DFT results

We ran DFT (PBE) on a neutral C interstitial in MoCrAl (I4mm) (27-atom cell) (remark: doubtful) and found that its maximum atomic displacement in the host lattice is 0.562 Å.
We ran SevenNet-l3i5 (machine-learned potential) on PtMn (P4/mmm) and found that its cell volume per atom is 15 Å^3/atom. In experiments on it, the volume is 14.66 Å³/atom (diffraction).
We ran DFT (PBE) on Al substituting for Ge in GeSi3O8 (Cmmm) (1 in 4) and found that its lattice parameter a is 6.031 Å, its length of lattice vector b is 6.104 Å, its unit-cell edge length c is 5.489 Å, its avg. dopant–NN distance (6 neighbors) is 1.887 Å and its ΔV_atom/V_atom is -0.355 %.
When Co2O3 (R-3c) is calculated with r2SCAN meta-GGA (remark: doubtful), the harmonic mean of the directional hole effective masses is 7.371 m_0.